| Formula | Space group | System | Method | Remark | Result | lab value |
|---|---|---|---|---|---|---|
| wolframite-type ScTaO₄ | - | - | HSE06 | - | calculated band gap Eg 5.71 eV | - |
| Ta₄CN | P3̄m1 | neutral C_{N} defect, 24-atom supercell | PBEsol | - | average outward movement of the atoms coordinating the defect site -0.001 Å; largest atomic shift in the host crystal 0.008 Å | - |
| (112̄0)-oriented InGaNAs surface | P3m1 | 7.4 Å thick layer | PBE | - | ionization energy 4.69 eV | - |
| Sn₂Ge₂SeTe₃ | Pm | sheet, layer number N = 1 | LDA | doubtful: it includes the strain energy of another functional's geometry | formation enthalpy -0.12 eV per atom | - |
| fluorite-type CoSi2 | Fm-3m | (111) surface, 9.2 Å film | PBEsol | - | specific surface energy 1.78 J/m2 | - |
| half-Heusler TiNiSn | - | - | MACE-MPA-0+D3(BJ) (machine-learned potential) | - | volume per atom 16.9 A^3/atom | volume = 17.44 Å³/atom (diffraction) |
| AlIn₃P₂AsSb | Pm | - | PET-OMat-S+D3(BJ) (machine-learned potential) | - | volume per atom 27.0 A^3/atom | - |
| MgSiO3 | C2/m | (001) surface, 11.1 Å film | MACE-MPA-0 (machine-learned potential) | - | specific surface energy 1.38 J/m2 | - |
| TiNiSi₂ | P4/mmm | Ta_{Ti} defect, on 1 of 8 sublattice sites | PBEsol | - | lattice parameter a 3.784 Å; cell length c 3.498 Å; mean distance between the dopant and its 12 nearest neighbours 2.646 Å; relative change in mean atomic volume 0.772 % | - |
| (110)-oriented fcc Au surface | - | 13.3 Å thick layer | EAM (force field) | - | specific surface energy 0.98 J/m2 | Au (fcc, Fm-3m): mean surface energy = 1.4 J/m² |
| anatase HfO₂ | - | Pd_{Hf} defect, on 1 of 10 sublattice sites | PBE | - | lattice parameter a 4.010 Å; cell length c 10.43 Å; mean distance between the dopant and its 6 nearest neighbours 2.041 Å; relative change in mean atomic volume -1.129 % | - |
| KTlBr2 | P-3m1 | (11-20) surface, 6.8 Å film | PBEsol | - | ionization energy 5.41 eV | - |